Within r²SCAN, CrAs (F-43m) is found to have a formation energy from the elements of -0.01 eV/atom.
The (01-18) surface of Hf4AuC2N (R-3m) was studied in r²SCAN, where its E_surf equals 1.63 J/m2.
Ca₂PbO₄ (Pbam, No. 55) was studied in r2SCAN for the defects, against the other code's G0W0 band edges, where its p-type limit of E_F − E_V(G0W0) equals 1.53 eV and its n-type dopability limit E_C − E_F (E_C from one-shot GW) equals -0.03 eV.
NiAs₂O₆ (P3̄1m, No. 162) was studied in r²SCAN, where its maximum local magnetic moment equals 1.71 μ_B, its magnetization equals 0.00 T and its energy change from FM to the most stable non-FM ordering equals -11 meV per magnetic atom. In experiments on it, the ordered moment is 2.11 μB (for Ni, neutron powder diffraction).
Within r²SCAN, HfOsAs (F4̄3m, No. 216) is found to have a computed band gap E_g of 0.00 eV. Experiment gives HfOsAs (C22 (Fe2P type), P-62m) a band gap of 0 eV (a metal, no gap).
Within HSE, y-Y₂Si₂O₇ is found to have a formation energy from the elements of -3.37 eV/atom.
AgZnGaTe₃ (Cm, No. 8) was studied in HSE, where its computed band gap E_g equals 0.93 eV.
Within r2SCAN+rVV10, CaWO₄ (I4₁/a, No. 88) is found to have an atomic volume of 12.8 Å³ per atom. In experiments on CaWO4 (I41/a), the volume is 13.02 Å³/atom (298 K, diffraction).
Within r²SCAN, YPtAs (P6₃/mmc, No. 194) is found to have a net spin moment of 0.00 μ_B/atom.
Within r²SCAN, SrGaGe (P6₃/mmc, No. 194) is found to have a mass density of 5.12 g/cc, a signed distance to the hull of all other phases (positive above) of -11 meV atom⁻¹, a cohesive energy of the solid of 3.47 eV/atom and a total density of states (TDOS) at E_F of 0.34 per eV per atom.
Within r2SCAN+rVV10, BaDyCuTe₃ (Cmcm, No. 63) is found to have an atomic volume of 30.9 Å³ per atom.
Within r²SCAN, LiSc32N32 (P-43m) (no spin) is found to have an atomic volume of 11.3 Å³ per atom.
Within GGA-PBEsol, V₅Se₄ (I4/m, No. 87) is found to have a K_0 of 128 GPa.
Cd2Zn (Fm-3m) was studied in r²SCAN, where its formation energy E_f of the most favorable swap defect between two different elements equals 0.24 eV.
Within r2SCAN+rVV10, warwickite MgGaO(BO₃) is found to have an atomic volume of 9.3 Å³ per atom.
Within r²SCAN, the (010) surface of TiGeSi (C2/c) is found to have a workfunction of 4.61 eV.
Within r2SCAN+U, Ti₂VO₅ (Cmcm, No. 63) is found to have a formation energy from the elements of -3.02 eV/atom.
Within r2SCAN+rVV10, GaBi(001) surface (P4/nmm, No. 129) is found to have an E_surf of 0.24 J/m2.
Within evGW0 from r2SCAN, Ca3Al2P4 (C2/c) is found to have a minimum direct band gap (evGW0) of 2.47 eV.
Within r²SCAN, OsS₂ (Pnnm, No. 58) is found to have a net spin moment of 0.00 μ_B/atom.
Within HSE, Ba₂₄Pt₃ZrTi₂₀O₇₂ (P3m1, No. 156) is found to have a computed E_gap with SO coupling of 3.36 eV.
The Hᵢ defect in MgIn₂N₂ (R3̄m, No. 166) was studied in the study of a defect (r2SCAN, against HSE06's band edges), where its ΔH_f of the defect at E_F = E_VBM + E_g/2 in its most favorable growth limit equals 0.25 eV.
The (101) surface of SrRhAl4Si2 (P4/mmm) was studied in r²SCAN, where its E_surf equals 1.15 J/m2.
Within r2SCAN+rVV10, a neutral Bi vacancy in Ba3BiAs4 (Immm) is found to have a total magnetic moment change ΔM upon vacancy formation of 0.00 μ_B.